Computed values

Formula  Symmetry  System  Theory  Remark  Result  experimental value
NiRu2  C2/m  under biaxial strain of -1% in the (001) plane  MACE-MPA-0 (machine-learned potential)  -  atomic volume 12.8 Å3/atom  -
ordered Cd0.75Zn0.25S0.5Se0.5  R3m  under biaxial strain of -3% in the (11-20) plane  PBEsol  -  hole effective mass mh* harmonically averaged over directions 0.235 m_0; E_strained − E_unstrained 13.13 meV/atom; average in-plane stress (σxx + σyy)/2 (tensile > 0) -2.619 GPa  -
AlIn5N6  R3  -  HSE06  -  theoretical bandgap energy 1.29 eV  -
stannic sulfide (SnS2)  I-42d  -  HSE06@PBE  -  theoretical min. direct gap 2.853 eV  SnS2 (P-3m1): smallest direct gap = 2.88 eV (optical measurement)
Cd4MgSe2Te4Zn  P3m1  -  HSE06@PBE  -  theoretical min. direct gap 1.266 eV  -
niobium(III) nitride (NbN)  P-62m  -  r2SCAN  -  atomic volume 11.5 Å3/atom  NbN (Fm-3m): volume = 10.57 Å³/atom (diffraction)
ordered Mg2AsBr0.5Cl0.5  P2/m  -  r2SCAN  doubtful: the cell's symmetry or starting geometry may have kept it from a lower structure  theoretical min. direct gap 1.176 eV  -
Al3O6Y  C2/m  -  vdW-DF  doubtful  hole effective mass mh* harmonically averaged over directions 1.944 m_0  -
anatase hafnium dioxide  -  -  LDA  without LO-TO splitting  ω_max(Γ) 671 cm-1  HfO2 (monoclinic, P21/c): highest zone-centre phonon = 774 cm⁻¹ (highest Raman-active mode, Raman spectroscopy)
PbSi9  I-4  shear strain of +3.6% between the [110] and [001] directions  r2SCAN  -  electron effective mass m* 0.32 m_0  -
hydrogen bromide phase III  -  -  LDA  -  atomic volume 17.9 Å3/atom  volume = 23.36 Å³/atom (diffraction)
corderoite (Cl2Hg3S2)  I2_13  under an applied pressure of 4 GPa  PBE  -  theoretical bandgap energy 2.03 eV  Cl2Hg3S2 (I213) at ambient pressure: band gap = 2.56 eV (indirect)
InN3Sc2  P-3m1  under biaxial strain of -2% in the (10-10) plane  PBEsol  -  ε(0) 41.3  -
Na6LiCuS4  C2/m  -  r2SCAN+D4  -  theoretical min. direct gap 2.867 eV  -
Na3LiBr4  P-43m  -  PBE  -  theoretical min. direct gap 4.252 eV  -
CCr2Hf4N  P-3m1  -  PET-OMat-S (machine-learned potential)  -  atomic volume 15.6 Å3/atom  -